DFT results

formula, space group, case, functional, result, measured
Na2Zn3Te4, "P-43m, cubic", (111) plane strained biaxially by +1%, LDA, directionally averaged hole effective mass (harmonic mean) 0.229 m_e; energy difference ΔE with respect to the unstrained lattice 0.457 meV per atom; ⟨σ∥⟩ (tension positive) 0.273 GPa, -
Sb2Te3, "R-3m, rhombohedral", -, PBE+D3, volume per atom 33.0 A^3/atom, volume 31.24 Å³/atom (diffraction)
MgCd3Zn2O6, "Cm, monoclinic", (001) plane strained biaxially by +0.8%, r²SCAN, computed minimum direct band gap 0.743 eV, -
InSc5N6, Cm, -, r²SCAN, volume per atom 13.7 A^3/atom, -